Pt5Ni3 (space group I-4m2) by DFT (r2SCAN) (remark: doubtful) -> volume 13.8 Å³/atom
Hf4O5 (space group I4/m) by DFT (r2SCAN) -> volume 11.8 Å³/atom
ordered Ga0.75Al0.25P0.5As0.5 (space group Fmm2), +1% (100) biaxial strain by DFT (PBEsol) -> volume 21.7 Å³/atom
TaCo2 (space group Fd-3m), at a pressure of 3 GPa by MACE-MPA-0 (machine-learned potential) -> volume 12.6 Å³/atom; vs measured: TaCo2 (Fd-3m) at ambient pressure: volume = 12.59 Å³/atom (diffraction)
Cu4Cd2HfSnS8 (space group Amm2), +0.8% [100] uniaxial strain by DFT (r2SCAN) -> volume 21.2 Å³/atom
WVSSe2Te (space group P3m1) by rev-vdW-DF2 -> volume 20.6 Å³/atom
CaH2 (space group Fm-3m), +0.5% (001) biaxial strain by PET-MAD-S 1.6 (machine-learned potential) -> volume 13.1 Å³/atom; vs measured: unstrained CaH2 (Pnma): volume = 12.25 Å³/atom (150 K, diffraction)
TiVWCo9 (space group R3m), -2.4% (11-20) biaxial strain by DFT (PBEsol) -> volume 10.5 Å³/atom
WC-type RuB, at a pressure of 1.5 GPa by DFT-LDA -> volume 9.7 Å³/atom
TaV2Ni6Hg3 (space group Cmmm) by hybrid DFT (HSE06) -> volume 14.0 Å³/atom
RbBeAs (space group P63/mmc) by DFT (r2SCAN) -> volume 24.5 Å³/atom
ScNbO4 (space group P-4m2) by hybrid DFT (HSE06) -> volume 10.5 Å³/atom
Zn3CdHfO6 (space group R3m) by DFT (PBEsol) -> volume 13.1 Å³/atom
W3VS8 (space group P-6m2) by DFT-LDA (remark: doubtful) -> volume 16.6 Å³/atom
C20H8N2S4 (space group P21), at 4.5 GPa by rVV10 -> volume 10.0 Å³/atom; vs measured: C20H8N2S4 (P21) at ambient pressure: volume = 12.16 Å³/atom (298 K, diffraction)
MnNbGaC (space group P-6m2) by DFT (r2SCAN) -> volume 13.3 Å³/atom